HoPtSn (P-62m): theory against experiment

Volume
- calculated, DFT-r2SCAN: 21.34 Å³/atom
- calculated, DFT-PBE: 21.76 Å³/atom
- lab: 21.00 Å³/atom (diffraction)